Computed values

Task: estimate the GGA-PBE result for SnCu2Mg [Fm-3m].
Answer: volume 16.5 Å³ per atom

Task: estimate the GGA-PBEsol result for LiMgF3 [P21/c].
Answer: volume 10.1 Å³ per atom

Task: estimate the r²SCAN result for AlLiCl4 [I-4].
Answer: volume 26.9 Å³ per atom
Measurements on AlLiCl4 (P21/c) find a volume of 24.63 Å³/atom (diffraction).

Task: estimate the vdW-DF3-opt2 result for WLiN2H3 [P-6m2].
Answer: volume 9.1 Å³ per atom

Q: What does r²SCAN+rVV10 give for Na4Si5O12 [Ima2]?
A: The volume is 13.4 Å³ per atom.

Q: What does r²SCAN give for LuKO2 [R-3m]?
A: The volume is 15.2 Å³ per atom.

Q: What does r²SCAN+U give for In5Cr3O12 [I213]?
A: The volume is 11.9 Å³ per atom.

Q: What does r²SCAN give for BaPt5 [P6/mmm]?
A: The volume is 19.4 Å³ per atom.

Q: What does r²SCAN+rVV10 give for PbSnCl2 [R-3m]?
A: The volume is 41.9 Å³ per atom.

Task: estimate the GGA-PBE result for PdSr [Pm-3m].
Answer: volume 26.1 Å³ per atom

Task: estimate the r²SCAN result for Al2IrLi [Fm-3m].
Answer: volume 13.5 Å³ per atom
Experiment gives Al2IrLi (Fm-3m) a volume of 13.54 Å³/atom (diffraction).

Task: estimate the rev-vdW-DF2 result for Zn2OF2 [R3m].
Answer: volume 12.9 Å³ per atom

Q: What does r²SCAN give for PbBeF4 [Pnma]?
A: The volume is 12.7 Å³ per atom.
Experiment gives it a volume of 12.91 Å³/atom (diffraction).

Q: What does r²SCAN+D4 give for MoTaSe [P4/nmm] (no spin)?
A: The volume is 18.5 Å³ per atom.

Q: What does optB86b-vdW give for PtBaP [P-6m2]?
A: The volume is 24.0 Å³ per atom.

Task: estimate the r²SCAN result for SnTl3KS3 [Cc].
Answer: volume 29.2 Å³ per atom